Calculated properties

cubic AlReNb2 (#225), wavelength: 633, thickness: 10
functional: PBEsol, from the optical spectrum
Drude plasma energy ħω_p: 4.65 eV

NiAs-type BiPt
functional: linear response in PBEsol
total EPC strength: 0.49
experiment: electron–phonon coupling constant 0.5264 (single crystal, by McMillan's formula, McMillan relation from measured Tc and calorimetric Debye temperature)

Ga3Al2SiSb4 (P1)
functional: r2SCAN
theoretical density: 4.66 g/cm³
E_hull (compound itself excluded from the hull): 132 meV/atom
cohesive energy: 3.12 eV/atom
density of states at the Fermi level: 0.37 per eV per atom

rhombohedral DyOF
functional: r2SCAN
remark: 4f moments left out
magnetization M: 0.00 μB per atom

orthorhombic Rh2BaH7 (#65)
functional: isotropic Eliashberg theory in r2SCAN
Tc (isotropic Migdal–Eliashberg): 1.2 K

orthorhombic NiBaNa2Si3 (#63)
functional: r2SCAN+rVV10
theoretical density: 3.28 g/cm³
E_hull (compound itself excluded from the hull): 95 meV/atom
cohesive energy: 3.67 eV/atom
density of states at the Fermi level: 0.28 per eV per atom

orthorhombic GaMgLi (#62)
functional: PBEsol
atomic volume: 17.3 A^3/atom

monoclinic Mo2YCsO8 (#13)
functional: HSE06
magnetization M: 0.00 μB per atom